Calculated properties

We ran r2SCAN+U on V2O3 [Ibca] and found that its modulus of rigidity (G) is 87 GPa and its Young's modulus of elasticity is 229 GPa. In experiments on V2O3 (α-Al2O3 type (trigonal), R-3c), the shear modulus is 80.18 GPa (single crystal, 273 K, Hill average, ultrasonic pulse).
We ran r²SCAN on Sc2SrF8 [C2/m, no. 12] and found that its mass per unit volume is 4.31 g/cc, its decomposition energy ΔE_d (compound minus competing phases) is 14 meV/atom and its atomization energy per atom is 5.77 eV per atom.
When Cu2PO4F [C2/c, no. 15] is calculated with r2SCAN+U, the average volume per atom is 10.8 Å^3/atom. Experimentally, it has a volume of 10.70 Å³/atom (diffraction).
When SnLi2Se3 [Cc, no. 9] is calculated with derived from AMSET without the carriers' screening of phonons (r2SCAN's bands fitted to HSE06's, with spin-orbit coupling), and from the phonons' Boltzmann equation (r2SCAN), the peak p-type ZT at 600 K with the lattice thermal conductivity scaled from 300 K is 0.115.
When HgLi2SiO4 [I-42m, no. 121] is calculated with r²SCAN, the total (electronic + ionic) dielectric constant is 11.7.
When BaZrSi3O9 [P-6c2] is calculated with r²SCAN, the high-frequency dielectric constant is 2.86, the frequency of the softest optical mode at the Brillouin-zone center is 63 cm-1, the highest zone-centre vibrational frequency including the LO shift is 1120 cm-1 and the mean polar phonon frequency is 131 cm-1.
When GaZn2AgS4 [I-42m, no. 121] is calculated with HSEsol, of the electrons alone, at long wavelengths, the birefringence magnitude is 0.020 and the refractive index is 2.362.
We ran DD-r2SCANH with spin-orbit coupling on ZrBaN2 [P4/nmm, no. 129] and found that its calculated band gap is 2.30 eV. When it is measured, the band gap is 1.97 eV (polycrystal, optical absorption edge).
We ran r²SCAN on Mg3ZnSe4 [P-43m] and found that its κ_L along the highest-κ direction at 300 K (r2SCAN, BTE) is 16.15 W m-1 K-1.
We ran HSE06, with r2SCAN's spin-orbit correction on Cu2CeTl2Se4 [C2/m, no. 12] (wavelength: 850, thickness: 1500, diameter: 30, bias: 3, gap: HSE06, bands: hse06) and found that its calculated photodiode band gap is 1.02 eV.
When FeMn2CaSr3O10 [I4mm, no. 107] is calculated with r²SCAN (remark: the magnetic order is undecided), the total magnetic moment per atom is 0.14 μB per atom.
We ran r²SCAN on PdSi [P213] and found that its mass per unit volume is 7.88 g/cc, its decomposition energy ΔE_d (compound minus competing phases) is 214 meV/atom, its atomization energy per atom is 4.68 eV per atom and its DOS at E_F is 0.21 per eV per atom. In the lab, PdSi (MnP type, Pnma) shows a density of 7.693 g/cm³ (X-ray density).